Simulation summary

Ca2(CN2)F2 (P-3m1) was studied in the study of doping limits (r2SCAN, against HSE06's band edges), where its depth of the n-type pinning level below the bottom of the conduction band equals 0.43 eV and its lowest Fermi level attainable by p-type doping, referenced to the VBM equals 2.30 eV.
PrCuGe₂(110) (Cmcm, #63) was studied in r2SCAN+rVV10, where its surface formation energy equals 1.28 J/m^2.
ScTi₂Co₃(001) (P4/mmm, #123) was studied in r²SCAN, where its surface formation energy equals 2.18 J/m^2.
CsScW₂O₈ (P3̄m1, #164) was studied in HSE06, where its calculated minimum direct energy gap equals 5.89 eV, its crystallographic density Dx equals 4.52 g cm⁻³ and its decomposition energy (negative if stable) equals -32 meV per atom.
Within HSE06, Cu₂InAlS₄ (I4̄, #82) is found to have a calculated energy gap of 2.11 eV.
Within r²SCAN, Rh₆AgGa₅ (Cmmm, #65) is found to have a formation energy of -0.61 eV per atom.
Within r²SCAN, Ca₁₂PtV₇O₃₂ (P1, #1) is found to have an average volume per atom of 12.8 Å3/atom.
Within the study of doping limits (r2SCAN, against HSE06's band edges), InTa7O19 (P-6c2) is found to have a lowest Fermi level attainable by p-type doping, referenced to the VBM of 1.83 eV.
Within r²SCAN, CdIn₄As₄S (R3m, #160) is found to have a formation energy of -0.46 eV per atom.
Within r²SCAN, Ca₂NiAl₄Sn₂ (I4/mmm, #139) is found to have an average volume per atom of 21.1 Å3/atom.
Within the study of adsorption in the RPA (on RPBE's orbitals and structures), Lu₂Ni₂In(010) (Cmmm, #65) is found to have a ΔE_RPA(top − best non-top site) for CO of 0.23 eV.
Within G0W0 from r2SCAN, Ca3SbBO3 (P63/mmc) is found to have a calculated Eg,dir − Eg (G0W0, no excitonic effects) of 0.22 eV.
TaNiB₂(100) (Pnma, #62) (without spin polarization) was studied in r2SCAN+rVV10, where its surface formation energy equals 3.56 J/m^2.
Within HSE06, NaCSO₃F₃ (R3̄, #148) is found to have a calculated minimum direct energy gap of 8.69 eV.
Experimentally, LiLa2RuO6 (P21/c) has an ordered moment of 2.2 μB (powder, for Ru, neutron diffraction). Within r²SCAN, double perovskite LiLa₂RuO₆ is found to have a maximum on-site magnetic moment of 1.55 Bohr magnetons, a volume magnetization μ0M of 0.00 T and a ferromagnetic stabilization energy relative to the lowest competing magnetic order of -18 meV per magnetic atom.
Within HSE06, Ga₂TeS₂ (I4₁md, #109) is found to have a calculated minimum direct energy gap of 3.14 eV.
TbCu₄Au(111) (F4̄3m, #216) was studied in r²SCAN, where its r²SCAN adsorption energy of H equals -0.55 eV, its r²SCAN adsorption energy of S equals -2.66 eV and its r²SCAN adsorption energy difference ΔE_H* − ΔE_S* equals 2.11 eV.
Within r²SCAN, Y₃HfIr₄ (P4/mmm, #123) is found to have an incompressibility of 155 GPa.
ZrIn(211) (P4/mmm, #123) was studied in r2SCAN+rVV10, where its work function equals 3.91 eV.
Within r²SCAN, the (113) surface of Fe5Ni3 (P4/mmm) is found to have a work function of 4.64 eV.
Within r²SCAN, Y₂W₃O₁₂ (C2/c, #15) is found to have an incompressibility of 80 GPa.
Within r²SCAN, Cs4Ca3F10 (I4/mmm) is found to have a formation energy of -3.64 eV per atom.
Within RPBE, BaPbOTe(001) (Pnma, #62) (remark: relaxed again to a volume 13% larger than its try's) is found to have a H adsorption energy (RPBE) of 0.17 eV.
Cu₃GeS₄(102) (I4̄2m, #121) was studied in r²SCAN, where its surface formation energy equals 0.58 J/m^2.
Within PBEsol, Zr₆Rh₇Ga₁₆ (Fm3̄m, #225) is found to have a net magnetization of 0.00 Bohr magnetons per atom.
PbCd2Cl6 (P-31m) was studied in r2SCAN+rVV10, where its net magnetization equals 0.00 Bohr magnetons per atom.
Within band alignment in G0W0 (on r2SCAN's bands), the (100) surface of rock-salt NaF (Fm-3m) is found to have an E_vac − E_VBM (G0W0, lowest-energy surface) of 10.50 eV and an electron affinity from one-shot GW of -1.42 eV.
MgZn₃O₄ (Cm, #8) was studied in the study of doping limits (r2SCAN, against HSE06's band edges), where its depth of the n-type pinning level below the bottom of the conduction band equals -1.53 eV and its lowest Fermi level attainable by p-type doping, referenced to the VBM equals 0.24 eV.
Within r2SCAN+rVV10, Mg₃TeSe₂ (Cc, #9) is found to have a net magnetization of 0.00 Bohr magnetons per atom.
Nb₄AlC₂ (P6₃/mmc, #194) was studied in r²SCAN, where its crystallographic density Dx equals 6.94 g cm⁻³, its decomposition energy (negative if stable) equals 59 meV per atom, its cohesive energy (E_coh) equals 6.90 eV per atom and its N(EF) equals 0.57 per eV per atom.
Within r²SCAN, Mg2Ir5GaB2 (P4/mbm) is found to have an average volume per atom of 12.9 Å3/atom.
antiperovskite Na₃OCl was studied in r2SCAN+rVV10, where its formation energy equals -1.68 eV per atom.